We ran r2SCAN on CaRhIn2 (Pnma) and found that its net moment is 0.00 μB/atom. When Fe2CrAl (Fm-3m) is calculated with r2SCAN, the net moment is 0.00 μB/atom. As measured, it has a saturation moment per atom of 0.3952 μB (2 K, SQUID). When Pd5Bi2 (C2/m) is calculated with r2SCAN+rVV10, the net moment is 0.00 μB/atom. We ran r2SCAN+rVV10 on ZnC2S2O6F6 (R-3) and found that its net moment is 0.00 μB/atom. When Ti8Si (C2/m) is calculated with PBEsol, the net moment is 0.00 μB/atom. When ordered Ge0.1875Si0.8125 (P1) is calculated with HSE06, the net moment is 0.00 μB/atom. We ran r2SCAN on Zr15AlSi16 (C2) and found that its net moment is 0.00 μB/atom. We ran r2SCANh on CaGeN2 (P212121) and found that its net moment is 0.00 μB/atom. We ran r2SCAN on LaY15Si16 (Cmm2) and found that its net moment is 0.00 μB/atom. We ran r2SCAN on Na2Te2O5 (C2/c) and found that its net moment is 0.00 μB/atom. When Mn2Al (I4/mmm) is calculated with r2SCAN, the net moment is 0.00 μB/atom. When Pu2Al3Si4 (Cmce) is calculated with r2SCAN, the net moment is 1.19 μB/atom. We ran r2SCAN on La3Co4Si4 (Immm) and found that its net moment is 0.00 μB/atom. We ran HSE06 on anatase TiO2 and found that its net moment is 0.00 μB/atom. When InWO4 (P-1) is calculated with PBEsol, the net moment is 0.00 μB/atom. When TlHo3Te2 (Immm) is calculated with r2SCAN+rVV10 (remark: 4f moments left out), the net moment is 0.00 μB/atom.